{"formula": "rock-salt RbI", "sg": "Fm-3m", "xc": "PET-MAD, harmonic, on a structure that the potential relaxed and DFT didn't", "remark": "without LO-TO splitting", "top optical phonon [cm-1]": 76, "experiment": "RbI (Fm-3m): highest zone-centre phonon = 76 cm⁻¹ (film, far-infrared transmission)"}